[r²SCAN] double perovskite Ba2NbO6Yb: volume = 14.8 Å³/atom
[r²SCAN] BeCsF3 in Pnma: density = 3.61 g/cm³, energy above competing phases = -1 meV/atom, cohesive energy = 4.81 eV/atom
[HSE] CuTaF6 in I4/m: theoretical band gap = 2.87 eV
[r²SCAN] InO4Re in I41/a: net moment = 0.00 μB/atom
[r2SCAN+U] Br6CoMn2 in Pnnm: density = 4.55 g/cm³, energy above competing phases = 55 meV/atom
[r²SCAN] Cs2AgYI6 in Fm-3m: volume = 44.2 Å³/atom
[r²SCAN] NaO3RbRu in Cmcm: density = 4.64 g/cm³, energy above competing phases = 92 meV/atom, cohesive energy = 4.15 eV/atom
[r²SCAN] AlF6Tl3 in I4/mmm: net moment = 0.00 μB/atom
[r2SCAN+D4] AlIO in Pca21: density = 4.12 g/cm³, energy above competing phases = 82 meV/atom
[r²SCAN] Au4K2S3 in P-421m: energy of formation = -0.61 eV/atom
[HSE] Hg3SbTe5Tl in R-3m: theoretical least direct gap = 0.96 eV
[r2SCAN+rVV10] YAg3Cl6 in R-3: theoretical band gap = 3.42 eV
[HSE] Cu2GeSe4Zn in I-4: theoretical band gap = 1.05 eV; vs lab value: band gap 1.38 eV (powder, diffuse reflectance)
[r²SCAN] Ga2LaPd in Cmcm: energy of formation = -0.80 eV/atom
[an optimally tuned hybrid (PBE-based)] Be2CaN2 in I4/mcm: theoretical excess of the least direct gap over the band gap, by the optimally tuned hybrid = 0.11 eV, tuned share of exact exchange at short range = 24.5 %, spread of the Wannier function that it's tuned on = 1.67 Å²
[GGA-PBE] Cs2UO4 in I4/mmm: volume = 21.5 Å³/atom